Computed values

At the rigid-ion Morse (force field) level, α-quartz GeO2 in P3221 shows an elastic tensor component C44 of 19.72 GPa, a νH of -0.131, a longitudinal acoustic velocity (polycrystalline average) of 3.317 km/s, a shear sound speed (polycrystalline) of 2.478 km/s and a Debye characteristic temperature from elastic data of 310.6 K. In experiments on it, the C44 is 38.6 GPa (single crystal, Brillouin scattering), the longitudinal speed of sound is 4.1 km/s (α-quartz, polycrystal) and the transverse speed of sound is 2.55 km/s (α-quartz, polycrystal). In experiments on GeO2 (amorphous), the Poisson's ratio is 0.21. In experiments on GeO2 (tetragonal, P42/mnm), the Debye temperature is 870 K.
At the PET-MAD-S 1.6+D3(BJ) (machine-learned potential) level, Hg₃S₂Se in P3m1, no. 156 (remark: without LO-TO splitting) shows a highest phonon wavenumber at q = 0 (without LO–TO splitting) of 278 cm⁻¹.
According to vdW-DF-cx, HfZrSn2S8 in Pm (-1% biaxial strain in the (001) plane) has a computed minimum direct band gap of 1.089 eV.
At the DFT-PBEsol level, W₂MoN₃ in Imm2, no. 44 (Imm2 order with 50% unlike pairs) shows an E_form of -0.39 eV/atom.
According to PET-OMat-S (machine-learned potential), Pt₂Ni₂GeSi₃ in P4mm, no. 99 (remark: without LO-TO splitting) has a highest phonon wavenumber at q = 0 (without LO–TO splitting) of 425 cm⁻¹.
According to PET-OMat-S (machine-learned potential), GaAlAsSb in R3m, no. 160 (+1% biaxial strain in the (0001) plane) has a cell volume per atom of 27.5 Å³ per atom.
At the MACE-MPA-0 (machine-learned potential) level, NbSiC2 in P3m1 (remark: without LO-TO splitting) shows a highest phonon wavenumber at q = 0 (without LO–TO splitting) of 680 cm⁻¹.
According to DFT-PBE, Hg₂Zn₆S₇Se in P3m1, no. 156 (-2% biaxial strain in the (11-20) plane) has a mh* (harmonic average over directions) of 0.503 m_0, a strain energy Es of 6.524 meV per atom and a mean in-plane stress σ∥ (positive = tensile) of -2.167 GPa.
At the PBE+D3(BJ) level, CdTiO₂Cl₂ in Pmm2, no. 25 shows an E_form of -1.90 eV/atom.
At the DFT-PBE level, MgZn₃Te₄ in Cm, no. 8 shows an E_form of -0.55 eV/atom.
At the PET-OMAD-S (machine-learned potential) level, In₃PAsSb in Imm2, no. 44 (+0.75% biaxial strain in the (001) plane) shows a strain energy Es of 0.616 meV per atom and a mean in-plane stress σ∥ (positive = tensile) of 0.453 GPa.
At the DFT-PBE level, TaVO₅ in I4mm, no. 107 shows a cell volume per atom of 17.4 Å³ per atom. As measured, TaVO5 (Pnma) has a volume of 16.19 Å³/atom (diffraction).
According to Tersoff (force field), Ge₅Si₃ in Pmm2, no. 25 (+0.75% uniaxial strain along [100]) has a cell volume per atom of 21.7 Å³ per atom.
According to r2SCAN+rVV10, AlScO₃ in Pm3̄m, no. 221 has an E_form of -3.28 eV/atom.
At the DFT (r2SCAN) level, Pb₂TiZrO₆ in P4/mmm, no. 123 shows a ρ of 8.066 g/cm3, a nearest-neighbor distance averaged over all atoms of 2.149 Å, a cell parameter a of 4.072 Å, a lattice constant c of 8.062 Å and an average nearest-neighbor distance at the 6-coordinate Zr site of 2.064 Å.
At the PBE+D3(BJ) level, Se in P3₁21, no. 152 (-1% uniaxial strain along [0001]) shows a cell volume per atom of 24.2 Å³ per atom. In experiments on unstrained Se (P3221), the volume is 27.10 Å³/atom (diffraction).
According to DFT-PBEsol, Al₃GaP₄ in P4̄3m, no. 215 has a cell volume per atom of 20.4 Å³ per atom.
According to MACE-MPA-0 (machine-learned potential), Mn4HgPb in P-6m2 (remark: not the ground state; without LO-TO splitting) has a highest phonon wavenumber at q = 0 (without LO–TO splitting) of 186 cm⁻¹.
At the DFT-PBEsol level, Ni₂Ga in P6₃/mmc, no. 194 shows a cell parameter a of 4.002 Å, a lattice constant c of 4.958 Å, a ρ of 9.039 g/cm3 and a nearest-neighbor distance averaged over all atoms of 2.366 Å. In the lab, it shows a = 3.99, c = 4.97 Å (B8).
At the PBE+U level, Li₂FeCr₃O₈ in Cc, no. 9 shows a net magnetization of 0.14 μB/atom.
According to PBE+D3(BJ), ScIn₂Sb₂As in P6̄m2, no. 187 (remark: doubtful) has an electronic DOS in a window of about ±0.2 eV centered on the Fermi energy of 0.101 states/eV per atom.
According to PET-OMAD-S (machine-learned potential), Cd3HgSe4 in P3m1 has an E_form of -0.47 eV/atom.
According to MACE-MPA-0 (machine-learned potential), SnSrTi₂O₆ in P4mm, no. 99 (remark: doubtful: it relaxed to a cell whose proportions differ from the given one's by over 8%) has an E_form of -2.85 eV/atom.
According to rev-vdW-DF2, TaMoTe₄ in P6̄m2, no. 187 has a cell parameter a of 3.606 Å, a lattice constant c of 13.89 Å, a ρ of 8.357 g/cm3, a nearest-neighbor distance averaged over all atoms of 2.768 Å, a distance from tantalum to the closest atom in its first coordination shell of 2.792 Å and a longest Ta–neighbour distance in the first coordination sphere of 2.792 Å.
At the DFT (LDA) level, a sheet of CdGeCl6 shows a computed minimum direct band gap of 2.513 eV.
According to DFT-PBE, Mo₂C in Pbcn, no. 60 (+1.5% uniaxial strain along [100]) has a cell parameter a of 4.819 Å, a b lattice parameter of 6.021 Å, a lattice constant c of 5.189 Å, a ρ of 8.996 g/cm3, a nearest-neighbor distance averaged over all atoms of 2.103 Å and a distance from molybdenum to the closest atom in its first coordination shell of 2.103 Å. As measured, Mo2C (orthorhombic beta phase, Pbcn) has a = 4.733, b = 6.029, c = 5.205 Å (300 K, Pbcn setting, powder XRD, on the paper's own axes). As measured, unstrained Mo2C (β, orthorhombic, Pbcn) has a density of 9.18 g/cm³.
According to rev-vdW-DF2, MnP-type FeP (remark: not the ground state) has an electronic DOS in a window of about ±0.2 eV centered on the Fermi energy of 0.460 states/eV per atom, a spin polarisation in the vicinity of the Fermi level of -40.32 % and a highest spin magnetic moment among all atomic sites of 0.376 μ_B. In experiments on it, the ordered moment is 0.37 μB (MnP-type orthorhombic, helimagnetic, for Fe, neutron diffraction).
At the DFT-PBEsol level, a sheet of CdNi2Br6 (+2% uniaxial strain in its plane, at right angles to a shortest lattice vector) shows an in-plane transverse strain of -0.503 %.
At the SevenNet-0 (machine-learned potential) level, NiAgCu2 in P4mm shows a bulk modulus of 138 GPa.
At the DFT-PBEsol level, Mg₄H₇F in Amm2, no. 38 (-1.5% uniaxial strain along [010]) shows an εs of 9.6.
According to MACE-MPA-0+D3(BJ) (machine-learned potential), PbZnSSe in P3m1 (-1.5% uniaxial strain along [1-100]) has a strain energy Es of 0.600 meV per atom and an axial stress under uniaxial loading (tensile positive) of -0.465 GPa.
According to PET-MAD-S 1.6 (machine-learned potential), Hg₂AsI in P3m1, no. 156 has an elastic tensor component C44 of 2.47 GPa and a νH of 0.373.